Simulation summary

Calculations on Cu₄Cd₂Ge₂SeSTe₆ (#8) (+1.5% isotropic strain within the (001) plane) with HSE06 hybrid DFT yield a cell volume per atom of 27 Å³ per atom. With r2SCAN meta-GGA, we obtain for manganese sulphate (MnSO₄) (#63) (-2.4% isotropic strain within the (001) plane) a cell volume per atom of 12 Å³ per atom. As measured, unstrained MnSO4 (Cmcm) has a volume of 12.09 Å³/atom (diffraction). Calculations on strontium disulfide (SrS₂) (#62) with r2SCAN meta-GGA yield a cell volume per atom of 28 Å³ per atom. With MACE-MPA-0 (machine-learned potential), we obtain for ZrNi₂Cd₅ (#139) a cell volume per atom of 19 Å³ per atom. With rigid-ion Morse (force field), we obtain for akimotoite (magnesium metasilicate) (+1.5% isotropic strain within the (112̄0) plane) a cell volume per atom of 9 Å³ per atom. In the lab, unstrained MgSiO3 (R-3) shows a volume of 8.75 Å³/atom (diffraction). With DFT (PBEsol), we obtain for CsH (Pm-3m) (+1% biaxial strain in the (111) plane) a cell volume per atom of 26 Å³ per atom. As measured, unstrained CsH (Fm-3m) has a volume of 32.40 Å³/atom (diffraction). Calculations on Rh4NiPdZn6 (I4/mmm) with MACE-MPA-0 (machine-learned potential) yield a cell volume per atom of 14 Å³ per atom. Calculations on Pd₄Co₅Ni (#187) with DFT (PBEsol) yield a cell volume per atom of 12 Å³ per atom. Calculations on NbPt (#221) with DFT (PBEsol) yield a cell volume per atom of 17 Å³ per atom. Calculations on InGaMgSe₄ (#160) with revTPSS yield a cell volume per atom of 26 Å³ per atom. Calculations on CoAuInSb (#10) with r2SCAN meta-GGA yield a cell volume per atom of 20 Å³ per atom. With mBEEF, we obtain for YScAu₂Si₂ (#156) (12 GPa) a cell volume per atom of 17 Å³ per atom. Calculations on V₂FePd₅ (#115) with MACE-MPA-0 (machine-learned potential) yield a cell volume per atom of 14 Å³ per atom. With r²SCAN+D3(BJ), we obtain for Hf₂Zr₂Se₇Te (#8) a cell volume per atom of 26 Å³ per atom. With r2SCAN meta-GGA, we obtain for Ir₃Al (#140) (+1% isotropic strain within the (001) plane) a cell volume per atom of 14 Å³ per atom. With r²SCAN+D3(BJ), we obtain for C8H6N2O2Se4 (P-1) (at 1.5 GPa) a cell volume per atom of 12 Å³ per atom.